orthorhombic silicon diselenide (space group Ibam), (100) plane strained biaxially by +1%, remaining dimensions unchanged by r²SCAN+rVV10 => computed lowest direct bandgap 2.315 eV
ordered CsTlBr1.5Cl1.5 (space group Fmm2), under uniaxial strain of -0.8% in the [010] direction by r²SCAN0 => computed lowest direct bandgap 2.818 eV
ordered Zr0.5Ti0.5SnS4, free-standing 2D crystal, in-plane strain: -3%, biaxial by DFT-HSE06 => computed lowest direct bandgap 0.784 eV
PbSnO2, sheet, +1.6% biaxial strain in its plane by PBE0@PBE => computed lowest direct bandgap 4.011 eV
ordered W0.5Mo0.5O3, free-standing 2D crystal by DFT-PBEsol (remark: doubtful: the gap is so narrow that the bands may be crossed or inverted) => computed lowest direct bandgap 0.868 eV
tantalum pentoxide (space group Cm) by DFT-r2SCAN => computed lowest direct bandgap 3.615 eV; vs lab value: Ta2O5 (Amm2): band gap = 4.0 eV (powder, diffuse reflectance)
NaLaBiI (space group P4/mmm) by DFT-PBEsol (remark: doubtful: the gap is so narrow that the bands may be crossed or inverted) => computed lowest direct bandgap 0.028 eV
ordered In0.375Ga0.625P (space group Pm) by HSE06@PBE => computed lowest direct bandgap 1.905 eV
InGa5P3As3 (space group Pm), -4.5% strain along [100], no Poisson relaxation by DFT-PBEsol => computed lowest direct bandgap 0.816 eV
ordered Si0.5Ge0.5 (space group Imm2) by DFT-PBEsol => computed lowest direct bandgap 0.374 eV
GaY3N4 (space group P3m1) by DFT-HSE06 => computed lowest direct bandgap 2.186 eV
lanthanum fluoride (space group Pnma), under uniaxial strain of +0.5% in the [100] direction by HSE06+D3(BJ)-ATM => computed lowest direct bandgap 9.631 eV; vs lab value: unstrained LaF3 (P-3c1): optical gap = 10.1 eV (295 K, synchrotron VUV absorption edge)
ordered W0.5Mo0.5Se2 (space group P-3m1), under uniaxial strain of -1.5% in the [11-20] direction by HSE06@PBE => computed lowest direct bandgap 2.025 eV; vs lab value: unstrained W0.5Mo0.5Se2 (alloy, P63/mmc): smallest direct gap = 1.56 eV (optical absorption at room temperature)
ordered KCl0.5I0.5 (space group P4/mmm) by GW (G₀W₀@PBE) => computed lowest direct bandgap 6.600 eV
In4SeS3 (space group P1), -0.75% biaxial strain in the (001) plane by HSE06@PBE => computed lowest direct bandgap 2.236 eV
CsNaS (space group P4/nmm) by DFT-PBE => computed lowest direct bandgap 2.513 eV